SCAN run on SnGeSi2O8 in C2 finished: calculated band-gap energy = 3.8 eV
GFN1-xTB (tight binding) run on SnSi7C4Ge4 in P3m1, +1.6% biaxial strain in the (0001) plane, other dimensions held finished: calculated band-gap energy = 0.0 eV
GGA-PBE run on MoTa2VO8 in Cm, +1% biaxial strain in the (001) plane, other dimensions held finished: calculated band-gap energy = 0.0 eV
MS2 run on HfSnO4 in R-3m, at 7.5 GPa finished: calculated band-gap energy = 2.9 eV
GGA-PBE run on B2NP in P-6m2 finished: calculated band-gap energy = 0.0 eV
PBE0 run on Al3P2As in P3m1 finished: calculated band-gap energy = 2.7 eV
HSE run on AlBN2 in P-4m2, +2% biaxial strain in the (110) plane, other dimensions held finished: calculated band-gap energy = 4.4 eV
vdW-DF run on SnPdSe4 in P2/m (remark: doubtful: it relaxed to a cell whose proportions differ from the given one's by over 8%) finished: calculated band-gap energy = 0.0 eV
LDA run on NbSn3Se8 in P-6m2 finished: calculated band-gap energy = 0.0 eV
HSE06@PBE run on SnSi5C6 in P3m1, -3% uniaxial strain along [1-100], other dimensions held finished: calculated band-gap energy = 1.1 eV
vdW-DF-cx run on WMo3S6Se2 in Pmm2, +3.6% shear strain between [100] and [001] finished: calculated band-gap energy = 0.9 eV
GGA-PBEsol run on Cs2NaAlCl6 in Fm-3m finished: calculated band-gap energy = 4.1 eV
GGA-PBE run on IrCo5 in Amm2, -2% biaxial strain in the (100) plane finished: calculated band-gap energy = 0.0 eV
B3LYP run on BaTiO3 in Amm2 finished: calculated band-gap energy = 4.0 eV; vs measured: BaTiO3 (P4mm): band gap = 3.55 eV (polycrystal, optical band gap)
GW (G₀W₀@PBE) run on LaAlO3 in I4/mcm finished: calculated band-gap energy = 4.8 eV; vs measured: LaAlO3 (R-3c): band gap = 5.6 eV (single crystal, optical measurement)
HSE06@PBE run on Bi2Se3, sheet finished: calculated band-gap energy = 1.7 eV
HSEsol run on ordered CrI0.5Br2.5, sheet finished: calculated band-gap energy = 2.8 eV
HSE run on ordered Na0.5Li0.5S in P6_3/mmc, +1.5% biaxial strain in the (0001) plane finished: calculated band-gap energy = 2.1 eV
LDA run on ScTaAl2 in Pmn2_1 finished: calculated band-gap energy = 0.0 eV
GGA-PBEsol run on BaSrHfSnO6 in P42/mmc finished: calculated band-gap energy = 3.5 eV
PBE+rVV10L run on AgCuAu2Sn2 in Immm, +1.5% uniaxial strain along [001], other dimensions held finished: calculated band-gap energy = 0.0 eV
GGA-PBE run on chalcopyrite ZnSiAs2 finished: calculated band-gap energy = 0.9 eV; vs measured: band gap = 1.7 eV (chalcopyrite, 298 K)
r²SCAN run on Pb2ZrRuO6 in R3m, at 8 GPa finished: calculated band-gap energy = 0.0 eV
PBE0 run on 2H-CuAlO2 in P6_3/mmc, +1.2% biaxial strain in the (0001) plane finished: calculated band-gap energy = 4.3 eV
HSE06@PBE run on B1 AlN, at 10 GPa finished: calculated band-gap energy = 6.3 eV; vs measured: AlN (P63mc) at ambient pressure: band gap = 6.1 eV
r²SCAN run on Fe2Co4PbSi in R-3m, +1% biaxial strain in the (0001) plane finished: calculated band-gap energy = 0.0 eV
GGA-PBE run on ZrSi4GeN8 in I-4, -0.8% biaxial strain in the (001) plane finished: calculated band-gap energy = 2.3 eV
GW (G₀W₀@PBE) run on cubic CsPbBr3 in Pm-3m, +3% uniaxial strain along [110] finished: calculated band-gap energy = 2.3 eV
HSE run on cubic CsGeI3 in Pm-3m, on the lattice of RbGeI3 finished: calculated band-gap energy = 0.5 eV; vs measured: unstrained CsGeI3 (R3m): band gap = 1.63 eV
LDA run on Zn2AsBr in R3m, +1.5% shear strain between [0001] and [1-100] finished: calculated band-gap energy = 0.0 eV
HSE run on InAuSb2 in P3m1 finished: calculated band-gap energy = 0.0 eV
HSE06@PBE run on ordered In0.25Ga0.75Te in P3m1 finished: calculated band-gap energy = 0.7 eV